{"formula": "CaSnPb₂", "sg": "#123", "xc": "r2SCAN", "lattice constant a [Å]": 4.862, "lattice constant c [Å]": 4.879}
{"formula": "ZrNi₄Zn", "sg": "#216", "experiment": "a = 6.792 Å (powder, X-ray diffraction)", "xc": "PBEsol", "lattice constant a [Å]": 6.681}
{"formula": "CaSc₂CO₂", "sg": "#139", "case": "neutral calcium vacancy (V(Ca)), 30-atom supercell", "xc": "PBE", "mean outward shift of the defect site's first shell of neighbours [Å]": 0.288, "largest shift of a host atom [Å]": 0.295}
{"formula": "RbSn₂AsBr₂", "sg": "#187", "case": "neutral rubidium self-interstitial (Rbᵢ), 24-atom cell, μ_i = μ_i(pure element)", "xc": "PW91", "remark": "doubtful: it includes the strain energy of another functional's geometry", "defect formation energy [eV]": -0.20}
{"formula": "HgAl2S4", "sg": "Fd-3m", "case": "Co substituting for Al, 6.25% Co", "xc": "PBE", "lattice constant a [Å]": 10.37, "mean distance from the doped site to its 6 nearest neighbours [Å]": 2.319, "change in volume per atom [%]": -0.922}
{"formula": "KMgBi", "sg": "#129", "case": "(100) face, 9.7 Å thick", "xc": "r2SCAN", "electron affinity [eV]": 2.63}
{"formula": "ZrV₂N₃", "sg": "#164", "case": "(10-10) face, 5.2 Å thick", "xc": "r2SCAN", "surface energy [J/m2]": 2.04}
{"formula": "AgBiAsI", "sg": "#160", "case": "(11-20) face, 10.4 Å thick", "xc": "PBEsol", "remark": "doubtful: it includes the strain energy of another functional's geometry", "surface energy [J/m2]": 0.22}
{"formula": "BeAlB", "sg": "#216", "case": "(110) face, 5.2 Å thick", "xc": "PET-OMat-S (machine-learned potential)", "surface energy [J/m2]": 1.93}
{"formula": "GeTiO₃", "sg": "#148", "case": "2D sheet, 1 monolayer", "xc": "HSE06", "electron affinity [eV]": 3.47}
{"formula": "ZrTiN₂O", "sg": "#9", "case": "neutral titanium-on-zirconium antisite defect (Ti(Zr)), 30-atom cell, μ_i = μ_i(pure element)", "xc": "SevenNet-l3i5+D3(BJ) (machine-learned potential)", "defect formation energy [eV]": 0.71}
{"formula": "Cu3Zn", "sg": "Pmmm", "case": "(110) surface, 6.3 Å film", "xc": "PBE", "remark": "doubtful", "density of states within about 0.2 eV of the Fermi level [states/eV per atom]": 0.311}